Experimentally, ZnS (F-43m) has a highest zone-centre phonon of 277.5 cm⁻¹ (16 K, Raman scattering). According to DFT (r2SCAN), zinc sulfide in P3m1 (remark: without LO-TO splitting) has a maximum zone-center phonon frequency (no LO-TO splitting) of 342 cm-1.

At the MACE-MPA-0 (machine-learned potential) level, V<sub>3</sub>AlN in Cmcm shows a bulk modulus B of 206 GPa.